First-principles data

We ran Stillinger-Weber (force field) on Zn₃HgTeSe₃ [Cm] and found that its mean atomic volume is 25 A^3/atom.
We ran rev-vdW-DF2 on TiS₃ (titanium trisulphide) [P2₁/m] and found that its mean atomic volume is 19 A^3/atom. Experiment gives TiS3 (P21/m) a volume of 18.12 Å³/atom (293 K, diffraction).
We ran PET-OMAD-S (machine-learned potential) on Pd₂Pt₃ [C2/m] and found that its mean atomic volume is 15 A^3/atom.
When Ga₃NAs₂ [Cm] is calculated with PET-OMAD-S (machine-learned potential), the mean atomic volume is 18 A^3/atom.
When wurtzite gallium monoarsenide [P6₃mc] is calculated with PET-OMAD-S+D3(BJ) (machine-learned potential), the mean atomic volume is 22 A^3/atom. As measured, GaAs (F-43m) has a volume of 22.59 Å³/atom (diffraction).
When Zn6Te3S2Se [P-4m2] is calculated with DFT-LDA, the mean atomic volume is 23 A^3/atom.
We ran GGA-PBEsol on Au2O3 [Fdd2] and found that its mean atomic volume is 13 A^3/atom. In experiments on it, the volume is 12.95 Å³/atom (diffraction).
When Ni₂Fe₃ [C2/m] is calculated with EAM (force field), the mean atomic volume is 11 A^3/atom.